First-principles data

In the lab, CdLi2S4Si (orthorhombic, Pmn21) shows a band gap of 3.76 eV and a density of 2.88 g/cm³ (X-ray density). HSEsol predicts that CdLi$_{2}$S$_{4}$Si (I-4) has a theoretical min. direct gap of 4.49 eV and a ρ of 2.88 g/cm^3.
r²SCAN+rVV10 predicts that Fe$_{2}$Li$_{3}$Mg$_{2}$N$_{4}$ (C2) has a theoretical min. direct gap of 0.81 eV.
HSE06 hybrid DFT gives RbNa5As2 (P-3m1) a theoretical min. direct gap of 0.74 eV.
HSE06 hybrid DFT gives InTa3O9 (C2) a theoretical min. direct gap of 4.56 eV, a theoretical band gap with SOC of 4.48 eV, a ρ of 8.47 g/cm^3 and an energy relative to the most stable decomposition products of 48 meV atom⁻¹.
HSE06 hybrid DFT gives BaMgSi (I4$_{1}$md) a theoretical min. direct gap of 0.31 eV.
r²SCAN+U+rVV10 predicts that LiTiCl3 (F222) has a theoretical min. direct gap of 2.04 eV.
HSE06 hybrid DFT gives F$_{5}$KOU (I4mm) a theoretical min. direct gap of 4.78 eV.
HSE06 hybrid DFT predicts that Ag3CrO4Cl (P4/nmm) has a theoretical min. direct gap of 2.60 eV.
HSE06 hybrid DFT predicts that AsCa$_{2}$Cl (R-3m) has a theoretical min. direct gap of 2.13 eV.
HSE06 hybrid DFT gives Ca2P2S6 (P21/c) a theoretical min. direct gap of 4.26 eV.
HSE06 hybrid DFT predicts that BrCl (P-1) has a theoretical min. direct gap of 1.44 eV.
When MoO3 (orthorhombic alpha-MoO3, Pnma) is measured, the smallest direct gap is 3.2 eV (nanostructure, diffuse reflectance spectroscopy). HSE06 hybrid DFT predicts that MoO$_{3}$ (Pm) has a theoretical min. direct gap of 2.47 eV.
HSE06 hybrid DFT predicts that Na2Hg(CO3)2 (R-3) has a theoretical min. direct gap of 3.98 eV, a ρ of 4.59 g/cm^3 and an energy relative to the most stable decomposition products of 3 meV atom⁻¹.
PBE0 predicts that CrH$_{2}$Li$_{3}$O$_{2}$ (I4/mmm) has a theoretical min. direct gap of 5.03 eV and a ρ of 2.86 g/cm^3.
Measurements on Cl2Cs2I2Pb (I4/mmm) find an optical gap of 3.04 eV and an optical gap of 3.04 eV (direct, exciton absorption subtracted, UV-vis diffuse reflectance). HSEsol gives Ruddlesden–Popper Cl$_{2}$Cs$_{2}$I$_{2}$Pb a theoretical min. direct gap of 2.97 eV, a theoretical band gap with SOC of 2.10 eV, a ρ of 4.43 g/cm^3 and an energy relative to the most stable decomposition products of -6 meV atom⁻¹.
r²SCAN+U predicts that Cs$_{2}$F$_{6}$FeK (P4/mmm) has a theoretical min. direct gap of 2.40 eV.
HSE06 hybrid DFT predicts that Ga$_{4}$H$_{3}$P$_{5}$ (P1) has a theoretical min. direct gap of 2.81 eV.
HSE06 hybrid DFT predicts that AlHSnSr (P3m1) has a theoretical min. direct gap of 1.65 eV.
HSE06+D3 gives W2Br3Cl3 (P-62m) a theoretical min. direct gap of 2.47 eV and a ρ of 5.78 g/cm^3.
HSE06 hybrid DFT predicts that NS2O2 (Cm) has a theoretical min. direct gap of 2.47 eV.
HSE06 hybrid DFT predicts that Bi$_{2}$CuKS$_{4}$ (Cmc2$_{1}$) has a theoretical min. direct gap of 1.43 eV.
r2SCAN meta-GGA gives Ca$_{2}$MnO$_{6}$Ta (P2$_{1}$/m) a theoretical min. direct gap of 0.47 eV.
HSE06 hybrid DFT gives B$_{2}$CrF$_{2}$O$_{3}$ (C2/m) a theoretical min. direct gap of 3.29 eV.
HSE06 hybrid DFT gives Cu3BS3 (C222_1) a theoretical min. direct gap of 2.10 eV, a ρ of 4.90 g/cm^3 and an energy relative to the most stable decomposition products of 112 meV atom⁻¹.
HSE06 hybrid DFT gives Cs$_{3}$P$_{7}$ (P4$_{1}$) a theoretical min. direct gap of 3.05 eV, a ρ of 2.87 g/cm^3 and an energy relative to the most stable decomposition products of 22 meV atom⁻¹.
HSE06+D3 predicts that Cu$_{2}$Se$_{2}$Sr (Pnnm) has a theoretical min. direct gap of 1.63 eV, a ρ of 5.95 g/cm^3 and an energy relative to the most stable decomposition products of 80 meV atom⁻¹.
HSE06 hybrid DFT gives HgNa$_{2}$O$_{2}$ (I4/mmm) a theoretical min. direct gap of 3.05 eV.
As measured, CuGaS2 (I-42d) has a band gap of 2.43 eV. HSE06 hybrid DFT gives chalcopyrite CuGaS$_{2}$ a theoretical min. direct gap of 2.15 eV.
In experiments on HfO2 (phase not stated), the smallest direct gap is 5.9 eV and the density is 10.108 g/cm³ (X-ray diffraction). HSE06 hybrid DFT gives HfO2 (P4/nmm) a theoretical min. direct gap of 4.76 eV, a ρ of 11.38 g/cm^3 and an energy relative to the most stable decomposition products of 251 meV atom⁻¹.
HSE06 hybrid DFT gives BiHf$_{2}$NaO$_{6}$ (Pc) a theoretical min. direct gap of 5.01 eV.
r2SCAN meta-GGA gives CsFeO$_{2}$ (Ima2) a theoretical min. direct gap of 2.97 eV.
HSE06 hybrid DFT predicts that CCaN$_{2}$Si$_{2}$ (Cc) has a theoretical min. direct gap of 3.62 eV.